{"formula": "SrZn2P2", "sg": "P-3m1", "case": "under 12 GPa", "expt.": "SrZn2P2 (P-3m1): highest zone-centre phonon 313 cm⁻¹ (film, Raman)", "xc": "DFT (PBEsol)", "remark": "without LO-TO splitting", "top optical phonon [cm-1]": 348}
{"formula": "Sr2Ca2Sb2S", "sg": "I4/mmm", "xc": "HSE06 hybrid DFT", "volume [Å³/atom]": 33}
{"formula": "BaSbAsO6", "sg": "P312", "case": "under 16 GPa", "xc": "DD-r²SCANH", "computed smallest direct gap [eV]": 7.380}
{"formula": "In3GaSeS3", "sg": "Pm", "xc": "TASK", "hole mass (harmonic mean over directions) [m_e]": 0.814}
{"formula": "Y4Zr2CN5", "sg": "C2/m", "xc": "DFT (PBEsol)", "bulk modulus [GPa]": 191}
{"formula": "ScPt8", "sg": "I4/mmm", "xc": "HISS", "density of states within about 0.2 eV of the Fermi level [states/eV per atom]": 0.687}
{"formula": "CaCo2SiSb", "sg": "I4mm", "case": "biaxially strained by +2.4% in the (001) plane", "xc": "HSE06 hybrid DFT", "volume [Å³/atom]": 17}
{"formula": "Ni6SnSb", "sg": "P-6m2", "xc": "optPBE-vdW", "energy of formation [eV/atom]": -0.1}
{"formula": "Mg2Sc2Au2AgZn", "sg": "P-4m2", "xc": "rVV10", "density of states within about 0.2 eV of the Fermi level [states/eV per atom]": 0.614}
{"formula": "BaMgBiH", "sg": "P4/nmm", "xc": "HSE06 hybrid DFT", "volume [Å³/atom]": 27}
{"formula": "Mg2Si", "sg": "P-62m", "expt.": "Mg2Si (Fm-3m): formation enthalpy -67 kJ/mol", "xc": "rSCAN", "remark": "doubtful: it includes the strain energy of another functional's geometry", "energy of formation [eV/atom]": -0.1}
{"formula": "CsNa2BiF6", "sg": "R3", "xc": "HISS+SOC", "mean electron mass [m_e]": 1.54}
{"formula": "Lu2H2ClI3", "sg": "P3m1", "xc": "PET-OMat-S+D3(BJ) (machine-learned potential)", "remark": "without LO-TO splitting", "top optical phonon [cm-1]": 1034}
{"formula": "TiTaN", "sg": "P4/nmm", "xc": "WC", "density of states within about 0.2 eV of the Fermi level [states/eV per atom]": 0.466}
{"formula": "In7As3Sb4", "sg": "R3m", "xc": "r²SCAN+D3(BJ)", "computed band gap [eV]": 0.0}
{"formula": "In4Al2N5Sb", "sg": "P3m1", "xc": "HSE06 hybrid DFT", "computed band gap [eV]": 0.0}
{"formula": "Ta2CrCu", "sg": "Fm-3m", "xc": "MACE-MPA-0 (machine-learned potential)", "lowest optical phonon at the zone centre (negative if imaginary) [cm⁻¹]": 155.6}
{"formula": "Hf2Si", "sg": "I4/mcm", "xc": "HSEsol", "lowest optical phonon at the zone centre (negative if imaginary) [cm⁻¹]": 107.0}
{"formula": "Rb2ZnCl2Br2", "sg": "I4/mmm", "xc": "DFT-LDA", "bulk modulus [GPa]": 27}
{"formula": "MgHg2ZnS4", "sg": "I-42m", "xc": "HSE06 hybrid DFT", "remark": "without LO-TO splitting", "top optical phonon [cm-1]": 331}
{"formula": "K2PbHfTe4", "sg": "P2/m", "case": "under 0.5 GPa", "xc": "DD-PBE0", "computed smallest direct gap [eV]": 0.964}
{"formula": "LaLuNb2O8", "sg": "Cm", "case": "+2% biaxial strain parallel to (001), zero out-of-plane strain", "xc": "DFT (PBEsol)", "remark": "without LO-TO splitting", "top optical phonon [cm-1]": 847}
{"formula": "CdBiAs", "sg": "P3m1", "xc": "rMS-RPBEl", "computed band gap [eV]": 0.0}
{"formula": "Zn2In3GaO8", "sg": "R-3m", "xc": "EV93", "remark": "doubtful", "hole mass (harmonic mean over directions) [m_e]": 1.556}